Computed values

According to PBE+D3, B1 rubidium iodide has a volume of 51 Å³/atom. As measured, it has a volume of 49.47 Å³/atom (diffraction).
According to DFT-PBE, rock-salt YAs (Fm-3m) (remark: doubtful) has a density of states within about 0.4 eV of the Fermi level of 0.103 states/eV per atom.
According to DFT-PBEsol, V (vanadium) (Im-3m) has a lattice constant a of 2.958 Å, a density of 6.540 g/cm³, a mean distance to the nearest neighbour of 2.561 Å and a mean distance from V to its 8 nearest neighbours of 2.561 Å. Experimentally, it has a = 3.039 Å (bcc, 298 K) and a density of 6.1 g/cm³ (bcc).
At the DFT-r2SCAN level, B2 cobalt aluminide (Pm-3m) shows an electron-phonon coupling constant λ of 0.056 and an electrons' mean free path at 300 K of 85.50 nm.
At the PW91 level, 2H-aluminum nitride (biaxially strained by -0.75% in the (0001) plane) shows a hole mass (harmonic mean over directions) of 0.674 m_e.
At the DFT-PBEsol level, α-MoB2 (P6/mmm) (at 12 GPa) shows a volume of 8 Å³/atom. Measurements on MoB2 (P6/mmm) at ambient pressure find a volume of 8.14 Å³/atom (diffraction).
According to DFT-PBE, rhombohedral aluminum carbide (uniaxially strained by +1.6% along [0001]) has a computed smallest direct gap of 2.014 eV.
At the MACE-MPA-0 (machine-learned potential) level, AuGa2 (Fm-3m) shows a volume of 20 Å³/atom. As measured, it has a volume of 18.57 Å³/atom (diffraction).
According to GFN1-xTB (tight binding), 3C-silicon carbide (F-43m) (under uniaxial strain of -3% in the [001] direction, other dimensions fixed) has a hole mass (harmonic mean over directions) of 0.748 m_e, an energy relative to the unstrained cell of 10.69 meV/atom and a uniaxial stress, positive in tension of -10.26 GPa. When unstrained SiC (3C, F-43m) is measured, the hole mass is 0.45 m_e.
According to DFT-PBEsol, rock-salt barium sulfide (Fm-3m) (biaxially strained by -0.75% in the (111) plane) has a volume of 32 Å³/atom. In experiments on unstrained BaS (Fm-3m), the volume is 32.58 Å³/atom (diffraction).
At the PET-OMat-S (machine-learned potential) level, Y₂C (diyttrium carbide) (R-3m) shows a volume of 23 Å³/atom. Experimentally, Y2C (R-3m) has a volume of 22.71 Å³/atom (diffraction).
At the DFT-PBEsol level, SrSnTe₂ (P4/mmm) shows an elastic Debye temperature of 197.8 K.
According to PET-OMAD-S (machine-learned potential), hcp Sc (P63/mmc) has a volume of 24 Å³/atom. When it is measured, the volume is 24.97 Å³/atom (diffraction).
At the PET-OMAD-S (machine-learned potential) level, InAlNSb (P3m1) shows a shear modulus (Hill average) of 15.78 GPa, a Young's modulus (Hill average) of 43.91 GPa, an elastic constant C11 of 87.56 GPa, an elastic constant C12 of 65.64 GPa, an elastic constant C13 of 41.07 GPa and an elastic constant C33 of 139.9 GPa.
According to DFT-PBEsol, TaNbSi (P3m1) has a phonon-limited resistivity at 300 K of 23 μΩ cm.
According to DFT-PBE, antifluorite Li2Te (Fm-3m) has a shear modulus (Hill average) of 18.59 GPa, a Young's modulus (Hill average) of 45.04 GPa, an elastic constant C11 of 46.83 GPa, an elastic constant C12 of 15.59 GPa, an elastic constant C44 of 20.88 GPa and a highest zone-centre vibration of the computed cell of 390.0 cm⁻¹.